{"formula": "Ag₃BiSe₄", "sg": "Pc", "xc": "MACE-MPA-0 (machine-learned potential)", "VRH shear modulus G [GPa]": 2.59, "Hill Young's modulus EH [GPa]": 7.60, "highest Gamma-point phonon wavenumber of the calculated cell [1/cm]": 159.7, "ΔE vs. I4̄2m order [meV/atom]": 21.43, "Poisson's ratio (Hill)": 0.467, "longitudinal sound velocity vl (polycrystalline) [km s⁻¹]": 2.637}
{"formula": "La₂Ta₂C₃", "sg": "C2/m", "xc": "PET-OMat-S (machine-learned potential)", "VRH shear modulus G [GPa]": 72.58, "Hill Young's modulus EH [GPa]": 181.2, "Poisson's ratio (Hill)": 0.248, "longitudinal sound velocity vl (polycrystalline) [km s⁻¹]": 4.880, "transverse sound velocity vt of the polycrystalline aggregate [km s⁻¹]": 2.823, "Debye temperature from elastic constants [K]": 358.6}
{"formula": "TlSbTe₂", "sg": "R3m", "xc": "PET-OMat-S (machine-learned potential)", "VRH shear modulus G [GPa]": 10.39, "Hill Young's modulus EH [GPa]": 27.06, "C11 [GPa]": 33.50, "C12 [GPa]": 14.18, "C13 [GPa]": 16.40, "C33 [GPa]": 47.88}
{"formula": "MgTcF6", "sg": "R-3", "xc": "PET-MAD-S 1.6 (machine-learned potential)", "VRH shear modulus G [GPa]": 23.62, "Hill Young's modulus EH [GPa]": 51.95, "C11 [GPa]": 45.24, "C12 [GPa]": -11.14, "C13 [GPa]": 22.31, "C33 [GPa]": 82.92}
{"formula": "TiPtNiMg", "sg": "F4̄3m", "xc": "SevenNet-0 (machine-learned potential)", "VRH shear modulus G [GPa]": 28.60, "Hill Young's modulus EH [GPa]": 80.62, "Poisson's ratio (Hill)": 0.410, "longitudinal sound velocity vl (polycrystalline) [km s⁻¹]": 4.519, "transverse sound velocity vt of the polycrystalline aggregate [km s⁻¹]": 1.768, "Debye temperature from elastic constants [K]": 243.1}
{"formula": "Ni₆Ag₂SnPb₁₁", "sg": "Pm", "xc": "MACE-MPA-0 (machine-learned potential)", "VRH shear modulus G [GPa]": 22.41, "Hill Young's modulus EH [GPa]": 59.54, "Poisson's ratio (Hill)": 0.328, "longitudinal sound velocity vl (polycrystalline) [km s⁻¹]": 2.881, "transverse sound velocity vt of the polycrystalline aggregate [km s⁻¹]": 1.457, "Debye temperature from elastic constants [K]": 170.2}
{"formula": "Li2BaSnO4", "sg": "I-42m", "xc": "rigid-ion Morse (force field)", "VRH shear modulus G [GPa]": 21.13, "Hill Young's modulus EH [GPa]": 57.56, "C11 [GPa]": 131.7, "C12 [GPa]": 66.52, "C13 [GPa]": 36.06, "C33 [GPa]": 99.51}
{"formula": "Ta3Co2Mo4", "sg": "P-3m1", "xc": "EAM (force field)", "VRH shear modulus G [GPa]": 80.42, "Hill Young's modulus EH [GPa]": 211.8, "C11 [GPa]": 310.8, "C12 [GPa]": 141.3, "C13 [GPa]": 127.7, "C33 [GPa]": 321.6}
{"formula": "VAu₆Li", "sg": "P4/mmm", "xc": "MACE-MPA-0 (machine-learned potential)", "VRH shear modulus G [GPa]": 27.97, "Hill Young's modulus EH [GPa]": 77.13, "highest Gamma-point phonon wavenumber of the calculated cell [1/cm]": 281.0, "Poisson's ratio (Hill)": 0.379, "longitudinal sound velocity vl (polycrystalline) [km s⁻¹]": 3.102, "transverse sound velocity vt of the polycrystalline aggregate [km s⁻¹]": 1.369}
{"formula": "CsGaSe₂", "sg": "C2/c", "xc": "SevenNet-l3i5+D3(BJ) (machine-learned potential)", "VRH shear modulus G [GPa]": 6.05, "Hill Young's modulus EH [GPa]": 15.81, "Poisson's ratio (Hill)": 0.305, "longitudinal sound velocity vl (polycrystalline) [km s⁻¹]": 2.221, "transverse sound velocity vt of the polycrystalline aggregate [km s⁻¹]": 1.175, "Debye temperature from elastic constants [K]": 120.5}
{"formula": "Sn₃GeSi₂", "sg": "C222", "xc": "GFN1-xTB (tight binding)", "VRH shear modulus G [GPa]": 21.00, "Hill Young's modulus EH [GPa]": 56.87, "highest Gamma-point phonon wavenumber of the calculated cell [1/cm]": 348.8, "ΔE vs. I4̄m2 order [meV/atom]": -11.31, "Poisson's ratio (Hill)": 0.354, "empirically estimated Vickers hardness [GPa]": 3.171}
{"formula": "La₂ScInN", "sg": "P4/mmm", "xc": "PET-OMat-S (machine-learned potential)", "VRH shear modulus G [GPa]": 40.48, "Hill Young's modulus EH [GPa]": 102.5, "C11 [GPa]": 137.7, "C12 [GPa]": 24.82, "C13 [GPa]": 54.14, "C33 [GPa]": 115.0}
{"formula": "Ti₃Nb₃Ge₂Si", "sg": "P6̄2m", "xc": "SevenNet-0 (machine-learned potential)", "VRH shear modulus G [GPa]": 32.09, "Hill Young's modulus EH [GPa]": 89.60, "C11 [GPa]": 197.1, "C12 [GPa]": 116.4, "C13 [GPa]": 126.1, "C33 [GPa]": 163.9}
{"formula": "InAs", "sg": "P6₃mc", "case": "using the InSb cell parameters", "xc": "r2SCAN", "VRH shear modulus G [GPa]": 21.89, "Hill Young's modulus EH [GPa]": 45.66, "C11 [GPa]": 47.81, "C12 [GPa]": 3.49, "C13 [GPa]": -0.91, "C33 [GPa]": 50.87, "experiment": "unstrained InAs (F-43m): shear modulus 29.5 GPa (isotropic average of measured elastic constants), Young's modulus 74 GPa"}
{"formula": "Na₂ZrSO₆", "sg": "R3̄", "xc": "MACE-MPA-0 (machine-learned potential)", "VRH shear modulus G [GPa]": 83.60, "Hill Young's modulus EH [GPa]": 213.6, "C11 [GPa]": 278.2, "C12 [GPa]": 109.8, "C13 [GPa]": 100.5, "C33 [GPa]": 263.7}
{"formula": "Fe₄Pt₂Au₃", "sg": "Imm2", "xc": "EAM (force field)", "VRH shear modulus G [GPa]": 53.88, "Hill Young's modulus EH [GPa]": 147.6, "Poisson's ratio (Hill)": 0.370, "longitudinal sound velocity vl (polycrystalline) [km s⁻¹]": 4.018, "transverse sound velocity vt of the polycrystalline aggregate [km s⁻¹]": 1.826, "Debye temperature from elastic constants [K]": 255.8}